C18H18O4S2 (C2): calculated and measured properties

Volume: calculated: r2SCAN+rVV10 9.57 Å³/atom | experiment: 10.40 Å³/atom (296 K, diffraction)